## EuGa2Si2O8 (space group P-3)
r2SCAN meta-GGA results
O c-axis RMS displacement at 298 K: 0.099 Å
u_rms of O perpendicular to c at 298 K: 0.107 Å

## MgNiF6 (space group R-3), at 600 K
r2SCAN+U results
κL: 4.8 W/m·K
kL (no isotope scattering): 4.8 W/m·K
lattice thermal conductivity at a grain size of 100 nm: 4.0 W/m·K
phonon thermal diffusivity: 1.4 mm²/s
ρc_v: 3.52 MJ/(m³ K)
anharmonic linewidth/frequency (heat-capacity-weighted, %): 4.3

## 6H-perovskite Ba3MgRu2O9, for T = 300 K
r2SCAN meta-GGA results
κL: 4.1 W/m·K
kL (no isotope scattering): 4.2 W/m·K
lattice thermal conductivity at a grain size of 100 nm: 3.0 W/m·K
phonon thermal diffusivity: 1.7 mm²/s
ρc_v: 2.45 MJ/(m³ K)
anharmonic linewidth/frequency (heat-capacity-weighted, %): 1.8

## Ca2MgAsP (space group Cmc21), at 600 K
r2SCAN meta-GGA results
intragranular κ_lat along the a axis (grain size 100 nm): 2.0 W/m·K
intragranular κ_lat along the b axis (grain size 100 nm): 1.1 W/m·K
intragrain lattice thermal conductivity along c for a grain size of 100 nm: 1.4 W/m·K

## K2AuBi (space group Cmcm)
r2SCAN+rVV10 results
high-frequency edge of the phonon DOS: 160 cm^-1
frequency of the uppermost LO branch as q → 0: 160 cm^-1
mean phonon frequency: 83 cm^-1
Debye characteristic temperature from the first moment of the phonon spectrum: 158 K
largest phonon band gap: 0 cm^-1
zero-point energy: 15.4 meV/atom

## paracostibite (cobalt antimony sulfide), mobile holes (h⁺)
r2SCAN+SOC results
remark: The undoped crystal's own electrons and holes change the coefficient by 10 μV/K or more up to 10¹⁹ per cm³ at 600 K and up to 10²⁰ at 900 K, and the second set's often at heavier doping and lower temperature too. Those values, of which some even have their sign reversed, hang on the gap, and on giving electrons and holes the same relaxation time. r2SCAN usually makes a gap too narrow. HSE06 gives these bands a gap of 1.32 eV
highest power factor normalised by the relaxation time at 300 K: 16 ×10¹⁰ W/(m K² s)
highest power factor normalised by the relaxation time at 600 K: 32 ×10¹⁰ W/(m K² s)
highest power factor normalised by the relaxation time at 900 K: 39 ×10¹⁰ W/(m K² s)

## ScAuGe (space group P6_3mc), Sc 2p3/2 core electrons
HSE06 hybrid DFT results
EB referred to the Fermi level: 398.64 eV

## Ag5(PO4)F2 (space group Amm2), free carriers (electrons)
r2SCAN+SOC results
remark: The undoped crystal's own electrons and holes change the coefficient by 10 μV/K or more up to 10¹⁹ per cm³ at 600 K and up to 10¹⁹ at 900 K, and the second set's often at heavier doping and lower temperature too. Those values hang on the gap, and on giving electrons and holes the same relaxation time. r2SCAN usually makes a gap too narrow. HSE06 gives these bands a gap of 1.47 eV
highest power factor normalised by the relaxation time at 300 K: 2.9 ×10¹⁰ W/(m K² s)
highest power factor normalised by the relaxation time at 600 K: 8.0 ×10¹⁰ W/(m K² s)
highest power factor normalised by the relaxation time at 900 K: 14 ×10¹⁰ W/(m K² s)

## CsYZnSe3 (space group Cmcm)
r2SCAN+rVV10 results
shortest Zn–Se distance: 2.43 Å
shortest Y–Se distance: 2.86 Å
shortest Cs–Se distance: 3.60 Å

## yttrium trihydride (space group P-3c1)
r2SCAN meta-GGA results
V/N: 9.6 A^3/atom
lab value: volume 9.57 Å³/atom (diffraction)

## magnesium metastannate (space group I4/mcm)
r2SCAN meta-GGA results
remark: has imaginary modes; without LO-TO splitting
highest phonon wavenumber at q = 0 (without LO–TO splitting): 878 cm^-1

## LaScS3 (space group Pnma)
r2SCAN meta-GGA results
mean vibrational wavenumber of the La sublattice: 100 cm^-1
mean vibrational wavenumber of the Sc sublattice: 214 cm^-1
mean vibrational wavenumber of the S sublattice: 228 cm^-1